Computed values

CrNiAs (space group Pnma); r2SCAN; net magnetic moment: 1.02 μB per atom [measured: CrNiAs (P-62m): net moment = 0.37 μB/atom (at 4.2 K, from magnetisation, by an Arrott plot, on a polycrystal)]
AlW₄Se₈ (space group F4̄3m, #216); r2SCAN; net magnetic moment: 0.08 μB per atom
TaFeSi (space group Cmcm, #63); r2SCAN; net magnetic moment: 0.00 μB per atom
Rb₃U₄O₁₂ (space group R3̄m, #166); r²SCAN+U; net magnetic moment: 0.00 μB per atom
YNb₂Mn₉ (space group C2/m, #12); r2SCAN; net magnetic moment: 0.00 μB per atom
Y₄MnSn₈ (space group Pmm2, #25); r2SCAN; net magnetic moment: 0.00 μB per atom
Ti₈Bi₂Te (space group C2/m, #12); r2SCAN; net magnetic moment: 0.17 μB per atom
Co₃Fe₄(PO₄)₆ (space group P1̄, #2); r²SCAN+U; net magnetic moment: 0.00 μB per atom
CsKPuCl₆ (space group Cc, #9); r²SCAN+U; net magnetic moment: 0.44 μB per atom
MnAlO₄ (space group I4₁md, #109); r²SCAN+U; net magnetic moment: 0.33 μB per atom
EuV₂PoO₈ (space group I4̄m2, #119); r2SCAN; net magnetic moment: 0.58 μB per atom
CsLiUBr₆ (space group P3̄1c, #163); r²SCAN+U; net magnetic moment: 0.22 μB per atom
Y₂Mn₃RuGe₄ (space group P4̄m2, #115); r2SCAN; net magnetic moment: 0.31 μB per atom
IrSbXeF12 (space group Cc); r²SCAN+rVV10; net magnetic moment: 0.00 μB per atom
CaNpO₂Br (space group P2₁/m, #11); r2SCAN; net magnetic moment: 0.00 μB per atom
ScCoRuAl (space group F4̄3m, #216); r2SCAN; net magnetic moment: 0.00 μB per atom